DFT results

Compound  Space group  System  expt.  Theory  Remark  Result
HfSnO4  Cmmm  (010) surface, 3.4 Å film  -  SevenNet-l3i5 (machine-learned potential)  -  surface energy σ 1.79 J/m^2
TiRuO₄  No. 109  -  -  GGA-PBE  doubtful: it includes the strain energy of another functional's geometry  ΔEf -1.97 eV/atom
ordered GeS₀.₂₅Se₀.₂₅Te₀.₅  No. 11  two-dimensional structure, 2 layers  -  rev-vdW-DF2  -  ionization potential 4.63 eV
WSSe  No. 12  two-dimensional structure, 1 layer  WSSe (P3m1): optical gap 1.89 eV (film, 1 layer, 4 K, reflectance contrast and photoluminescence)  DFT-LDA  -  theoretical energy gap 1.66 eV
α-Sr₂CrO₄(001) surface  No. 139  12.5 Å film  -  GGA-PBEsol  -  electronic density of states near the Fermi level (within about 0.2 eV) 0.395 states/eV per atom; spin polarisation in the vicinity of the Fermi level 91.08 %; largest local magnetic moment (spin contribution) 1.478 Bohr magnetons
Fe₅Ni₂(100) surface  No. 12  12.2 Å film  -  GGA-PBEsol  -  total magnetic moment per atom 1.97 μB/atom
antimony(III) telluride  -  neutral vacant tellurium site (3-fold site) in a sheet, 35-atom cell  -  HSE  -  ionization potential 4.85 eV
ordered WS₁.₂₅Se₀.₇₅  No. 6  neutral native tungsten interstitial, 24-atom cell, from the pure elements  -  PBE+D3(BJ)  -  formation enthalpy 4.01 eV
Sc3InN4  R-3m  (11-20) surface, 8.0 Å film  -  GGA-PBE  -  ionization potential 3.37 eV
ordered In₀.₅Ga₀.₅P₀.₂₅As₀.₇₅  No. 160  selenium on the arsenic site (site 1 of 3), 1 in 12  -  GGA-PBE  -  theoretical electronic gap between occupied and empty levels 0.000 eV
C2Si  P3m1  (11-20) surface, 7.4 Å film  -  GGA-PBE  -  mean NN distance 1.671 Å; film thickness (nucleus to nucleus) 6.275 Å; shortest nearest-neighbor distance 1.418 Å
SbGaSe₂Te  No. 12  two-dimensional structure, 2 layers  -  vdW-DF-C09  -  cleavage energy Ecl 0.19 J/m^2
TiWAl₆  No. 123  neutral tungsten antisite on the titanium site, 32-atom cell  -  RPBE  -  electronic density of states near the Fermi level (within about 0.4 eV) 0.351 states/eV per atom
FeCo₂(001) surface  No. 63  10.2 Å film  -  GGA-PBEsol  -  electronic density of states near the Fermi level (within about 0.2 eV) 1.075 states/eV per atom; spin polarisation in the vicinity of the Fermi level -56.14 %; largest local magnetic moment (spin contribution) 2.671 Bohr magnetons
SrAl₄  No. 139  indium on the aluminum site (4-fold site), 1 in 20  -  GGA-PBEsol  -  lattice constant a 4.440 Å; c 11.21 Å; ⟨dNN⟩ (dopant site, 4-fold coordination) 2.749 Å; relative change in volume per atom 1.378 %
wurtzite AlP  P63mc  (11-20) surface, 5.8 Å film  -  GGA-PBEsol  -  mean NN distance 2.330 Å; film thickness (nucleus to nucleus) 4.212 Å; shortest nearest-neighbor distance 2.304 Å
WSe2  -  sheet  -  r2SCAN+rVV10  -  ionization potential 5.36 eV
SrCu₃Sn₄O₁₂  No. 204  silver on the copper site, 1 in 6  -  GGA-PBE  -  largest local magnetic moment (spin contribution) 0.608 Bohr magnetons
WTaS₃Se  No. 156  neutral sulfur antisite on the tungsten site, 24-atom cell, from the pure elements  -  GGA-PBE  doubtful: it includes the strain energy of another functional's geometry  formation enthalpy 5.38 eV
CoPt₂NiSi₂  No. 160  -  -  GGA-PBEsol  -  lattice constant a 3.827 Å; c 19.09 Å; calculated density 11.60 g/cc; mean NN distance 2.282 Å; shortest nearest-neighbor distance 2.228 Å
MoGeSi  No. 107  -  -  GGA-PBE  -  electronic density of states near the Fermi level (within about 0.4 eV) 0.193 states/eV per atom
Nb2O5  Pmmn  (010) surface, 19.3 Å film  Nb2O5 (phase not stated): ionisation energy 7.79 eV  LAK  -  ionization potential 6.07 eV
Hf₂ZrS₄Se₂  No. 12  -  -  PET-OMAD-S+D3(BJ) (machine-learned potential)  -  polycrystalline shear modulus in the Voigt-Reuss-Hill approximation 32.56 GPa; Hill-averaged Young's modulus 78.91 GPa; ν_VRH 0.212
NbSn₃S₈  -  two-dimensional structure  -  GGA-PBEsol  -  theoretical energy gap 0.00 eV